Calculated properties

ordered Cd0.25Zn0.75O [P-43m] | PBEsol | density ρ: 6.021 g/cm³ | average nearest-neighbor distance ⟨d_NN⟩: 2.008 angstrom | a: 4.684 angstrom | mean distance d_avg of the 4 nearest atoms from the O site: 2.032 angstrom
RhSi [P21/c] | optB86b-vdW (remark: doubtful: the average over energy may be far from the value at the Fermi level itself, and can even change the other way) | density of states within about 0.2 eV of the Fermi energy: 0.098 states/eV per atom
IrMo [P-6m2] | PW91 | density of states within about 0.2 eV of the Fermi energy: 0.807 states/eV per atom | average v_F: 5.643 10⁵ m/s
Al4CoLa [Pmma], [001] axis strained uniaxially by -0.8% | PBEsol | a: 7.638 angstrom | b-axis length: 4.034 angstrom | c: 6.869 angstrom | density ρ: 4.798 g/cm³ | average nearest-neighbor distance ⟨d_NN⟩: 2.531 angstrom | minimum distance from Co to its nearest neighbors: 2.291 angstrom; vs experiment: Al4CoLa (Pmma): a = 7.701, b = 4.082, c = 7.023 Å (diffraction, on the paper's own axes); unstrained Al4CoLa (orthorhombic, Pmma): density 4.61 g/cm³
SnZrS4 [P3m1] | HSE06@PBE | calculated bandgap energy: 1.85 eV
Ag3Bi [Pm-3m] | PET-OMAD-S (machine-learned potential) | compression modulus: 82 GPa
Cd2Ni4Eu [I4/mcm] | PBE+U | total magnetic moment per atom: 0.99 μB/atom
Ta4AlTe8 [F-43m] | RPBE (remark: doubtful: it includes the strain energy of another functional's geometry) | heat of formation: -0.32 eV per atom
CoVSi [F-43m] | rSCAN (remark: doubtful) | hole effective mass (harmonic mean over directions): 0.723 m_0
BiK2SbS4 [C2/m], same cell size and shape as Tl2BiSbS4 | PBEsol | calculated E_g (direct): 1.409 eV
Co2Ni3Si10 [R-3m], +1.6% biaxial strain in the (0001) plane | GFN1-xTB (tight binding) | E(ε) − E(0): 4.051 meV/atom | ⟨σ_∥⟩ (tension positive): 2.679 GPa
ordered W0.5Mo0.5O3 [Cmcm], Cmcm site ordering, fraction of unlike pairs = 67% | PBE | energy difference ΔE with respect to the Pmm2 ordered configuration: 2.454 meV/atom
BAlP2 [P-4m2] | rVV10 | shear modulus (VRH average): 76.54 GPa | E_VRH: 185.7 GPa | C11: 215.1 GPa | C12: 28.03 GPa | C13: 66.10 GPa
HfO2 [Fm-3m], on the lattice of CeO2 | LDA | shear modulus (VRH average): 55.72 GPa | E_VRH: 140.5 GPa | C11: 345.4 GPa | C12: -25.68 GPa | C44: 17.15 GPa; vs experiment: unstrained HfO2 (P21/c): shear modulus 109.2 GPa (powder, sonic resonance at room temperature); unstrained HfO2 (phase not stated): Young's modulus 220 GPa
InGaO3 [R-3c], same cell size and shape as ScInO3 | PBEsol | calculated bandgap energy: 0.59 eV; vs experiment: unstrained InGaO3 (β-Ga2O3 type, C2/m): band gap 3.3 eV (approximate)
ordered BeZnSe0.5S0.5Te [P3m1] | PBEsol | atomic volume: 21.6 A^3/atom
In6NBr3 [Fm-3m] | PET-OMat-S (machine-learned potential) | atomic volume: 36.0 A^3/atom
Te3MoO12 [Im-3m] | MACE-MPA-0 (machine-learned potential) | shear modulus (VRH average): 97.31 GPa | E_VRH: 242.1 GPa | Poisson's ratio from the Hill-averaged bulk and shear moduli: 0.244 | v_L (polycrystal): 7.589 km s⁻¹ | polycrystalline transverse sound velocity: 4.415 km s⁻¹ | Θ_D (elastic): 605.9 K
Al3GaIn2P6 [Cm] | MACE-MPA-0 (machine-learned potential) | atomic volume: 22.6 A^3/atom
rhombohedral TaBiBa2O6, -1% biaxial strain parallel to (0001) | GW (G0W0 from PBE) | calculated bandgap energy: 3.50 eV; vs experiment: TaBiBa2O6 (R-3): band gap 3.2 eV (film, 40 nm, optical absorption)
Ni3Hf [R-3m] | r²SCAN | density of states within about 0.4 eV of the Fermi energy: 0.256 states/eV per atom
ordered Sc0.5In0.5N [R-3m], [1-100] axis strained uniaxially by -1.2% | PBE | min. optical phonon freq. at Γ (imag. as negative): 121.7 1/cm | orientationally averaged electronic relative permittivity ε_r,∞: 9.187
CdI2 [P42/nmc], same cell size and shape as HgI2 | r2SCAN+D3(BJ) | C13: 10.69 GPa | C33: 15.53 GPa | C44: 7.58 GPa | Poisson's ratio from the Hill-averaged bulk and shear moduli: 0.313; vs experiment: unstrained CdI2 (CdI2 type, P-3m1): Poisson's ratio 0.305 (298 K, Hill average from single-crystal constants, Brillouin scattering)
Al2CuNi3 [P-6m2] | LDA | atomic volume: 11.1 A^3/atom
Al2AgNi [R3m], -3% biaxial strain parallel to (0001) | PBE | out-of-plane strain ε_⊥ for the (0001) orientation: 2.025 %
ordered ZnS0.5Se0.5 [P3m1], ε_biax = -4.5% in the (0001) plane, all other strains zero | PBE | ε_s: 8.9
ferroelectric LiTaO3 [R3c], +1.2% biaxial strain in the (0001) plane | PBEsol0 | calculated bandgap energy: 6.01 eV; vs experiment: unstrained LiTaO3 (R3c): band gap 4.7 eV
ScYAs2 [P4/mmm] | MACE-MPA-0 (machine-learned potential) | atomic volume: 23.0 A^3/atom
ordered Ge0.5Sn0.5SSe, 2D slab, uniaxial Δa/a_0 = -1.2%, with a the shortest lattice vector | r²SCAN | a: 3.596 angstrom | b-axis length: 6.319 angstrom | average nearest-neighbor distance ⟨d_NN⟩: 2.504 angstrom | thickness between the outermost atoms: 3.113 angstrom | minimum distance from S to its nearest neighbors: 2.427 angstrom | first-shell S bond distance (max.): 2.564 angstrom
ordered Sr0.5Ba0.5RuO3 [Fm-3m], -1.5% biaxial strain parallel to (001) | SevenNet-0 (machine-learned potential) | E(ε) − E(0): 3.294 meV/atom | ⟨σ_∥⟩ (tension positive): -2.781 GPa
InB2N3 [Cmc21], +1.5% biaxial strain in the (100) plane | PBEsol | calculated bandgap energy: 0.44 eV
Eu2MgBSi2 [Fddd] | PBE+U | total magnetic moment per atom: 2.39 μB/atom